Calculated properties

Crystal & Space group & Case & Theory & Volume [Å³/atom] & measured \\
\hline
La$_{2}$Pd$_{2}$O$_{5}$ & P4$_{2}$/m & - & r²SCAN & 14.1 & volume 14.05 Å³/atom (diffraction) \\
CsMn$_{2}$Au$_{4}$Zn$_{2}$ & C2/m & - & r²SCAN & 22.1 & - \\
LiRhBe$_{4}$ & F$\bar{4}$3m & - & PBE & 9.4 & - \\
KCrO$_{2}$ & P6$_{3}$/mmc & - & r²SCAN & 11.9 & KCrO2 (R-3m): volume 11.97 Å³/atom (diffraction) \\
Sr$_{2}$CrOsO$_{6}$ & P4/mcc & - & r²SCAN+U & 11.9 & - \\
CsLi$_{2}$TaS$_{4}$ & Ama2 & - & r²SCAN+rVV10 & 27.6 & - \\
cryolite-type Na$_{3}$NiF$_{6}$ & - & - & r²SCAN+U & 11.8 & volume 12.11 Å³/atom (diffraction) \\
Cs$_{2}$Ag$_{2}$TiTe$_{4}$ & P4$_{2}$/nnm & - & PBE & 37.4 & - \\
BeTa$_{4}$N$_{5}$ & R3m & - & r²SCAN & 10.2 & - \\
KTiBi & P4/nmm & - & PBE & 31.9 & - \\
Al3RhO6 & P-1 & no spin & r²SCAN+rVV10 & 9.0 & - \\
LaB$_{4}$N$_{5}$ & P2$_{1}$ & - & r²SCAN & 11.2 & - \\
MnCl & R$\bar{3}$m & - & r²SCAN+U+rVV10 & 21.6 & - \\
U$_{10}$C$_{2}$S$_{3}$ & P$\bar{3}$m1 & - & r²SCAN & 18.0 & - \\
LiBeBO$_{3}$ & Cc & - & r²SCAN & 7.0 & LiBeBO3 (P-1): volume 8.54 Å³/atom (293 K, diffraction) \\
LaRhI & P$\bar{3}$m1 & - & vdW-DF-cx & 31.0 & - \\